TiNbGe$_4$ (F222), -1.5% biaxial strain parallel to (001)
functional: GGA-PBE
a-axis lattice constant: 4.977 Å
b: 8.570 Å
c-axis lattice parameter: 8.943 Å
mass per unit volume: 7.510 g cm⁻³
mean nearest-neighbor separation: 2.649 Å
shortest bond length from Nb to its first coordination sphere: 2.670 Å

HfSnSe$_2$Te$_2$ (Pm), -1.2% biaxial strain parallel to (100)
functional: r²SCAN+D3(BJ)
a-axis lattice constant: 6.671 Å
b: 3.785 Å
c-axis lattice parameter: 6.901 Å
mass per unit volume: 6.771 g cm⁻³
mean nearest-neighbor separation: 2.723 Å
shortest bond length from Te to its first coordination sphere: 2.881 Å

CaBAs (C2/m), -3.6% biaxial strain parallel to (001)
functional: r²SCAN
a-axis lattice constant: 8.069 Å
b: 3.479 Å
c-axis lattice parameter: 9.422 Å
mass per unit volume: 3.330 g cm⁻³
mean nearest-neighbor separation: 2.219 Å
shortest bond length from As to its first coordination sphere: 2.430 Å

ordered W$_{0.5}$Mo$_{0.5}$S$_{1.5}$Se$_{0.5}$ (P3m1)
functional: PBE+D3(BJ)
a-axis lattice constant: 3.182 Å
c-axis lattice parameter: 12.24 Å
mass per unit volume: 7.039 g cm⁻³
mean nearest-neighbor separation: 2.426 Å
shortest bond length from S to its first coordination sphere: 2.406 Å
maximum distance from S to its first-shell neighbors: 2.407 Å

ordered Mg$_{0.25}$Cd$_{0.25}$Zn$_{0.5}$O (Pm)
functional: GGA-PBEsol
a-axis lattice constant: 5.674 Å
b: 3.318 Å
c-axis lattice parameter: 5.725 Å
mass per unit volume: 5.113 g cm⁻³
mean nearest-neighbor separation: 1.982 Å
∠(a, c) of the conventional cell: 92.89 °

ordered In$_{0.5}$Ga$_{0.5}$Se$_{0.5}$Te$_{0.5}$ (Ima2), +1.5% biaxial strain parallel to (001)
functional: GGA-PBE
a-axis lattice constant: 6.689 Å
b: 8.569 Å
c-axis lattice parameter: 8.296 Å
mass per unit volume: 5.463 g cm⁻³
mean nearest-neighbor separation: 2.745 Å
shortest bond length from Te to its first coordination sphere: 2.684 Å

half-Heusler ScAuSn
functional: GGA-PBE
a-axis lattice constant: 6.512 Å
mass per unit volume: 8.675 g cm⁻³
mean nearest-neighbor separation: 2.820 Å
expt.: a = 6.419 Å (diffraction)

MnMoCN (P-6m2)
functional: GGA-PBEsol
a-axis lattice constant: 2.831 Å
c-axis lattice parameter: 10.53 Å
mass per unit volume: 8.041 g cm⁻³
mean nearest-neighbor separation: 2.068 Å
shortest bond length from N to its first coordination sphere: 2.094 Å
maximum distance from N to its first-shell neighbors: 2.109 Å